Pt<sub>2</sub>Al in Pnma, No. 62 / PET-OMat-S (machine-learned potential) / formation energy -0.9 eV per atom [lab value: Pt2Al (Pmma): formation enthalpy -264 kJ/mol, or -0.9121 eV/atom (quoted from the de Boer 1988 and Pretorius 1991 compilations)]
Y<sub>4</sub>C<sub>5</sub> in Pbam, No. 55, Y-site La (5-fold site), site fraction 1/16 / DFT-PBEsol / substitution energy 0.6 eV